Compound & Symmetry & System & expt. & Method & Remark & Calculated E$_g$ [eV] \\
\hline
Ge$_6$SSe$_2$Te$_3$ & No. 12 & - & - & HSE06@PBE & doubtful: the step to a band edge, which was taken from another method's bands, may not hold here & 0.61 \\
GeTiCSn & No. 156 & - & - & DFT-LDA & - & 0.00 \\
FeSi-type RuSi & P213 & - & band gap = 0.26 eV (electrical transport) & DFT (PBE) & - & 0.22 \\
Sc$_3$AlO$_6$ & No. 146 & - & - & HSEsol & - & 6.12 \\
K$_3$RbSeS$_4$ & No. 160 & - & - & revTPSS & - & 1.36 \\
Bi$_8$Se$_9$ & No. 166 & - & - & HSE06+D3(BJ) & - & 0.00 \\
ScBN$_2$ & No. 166 & - & - & HSEsol+SOC & - & 1.08 \\
wurtzite InSb & P63mc & - & InSb (F-43m): band gap = 0.16 eV & HSE06 hybrid DFT & - & 0.31 \\
vacancy-ordered double perovskite Rb2SeBr6 & Fm-3m & - & - & HSE06@PBE & - & 2.50 \\
Na$_4$BN$_2$Cl & No. 123 & on the lattice of Ag4BN2Cl & - & revTPSS & - & 0.87 \\
Mg2SnSe2Te & P3m1 & at 1.5 GPa & - & HSE06@PBE & - & 0.65 \\
La$_2$Mn$_3$AuSi$_4$ & No. 115 & +0.5% biaxial strain in the (001) plane & - & DFT-LDA & - & 0.00 \\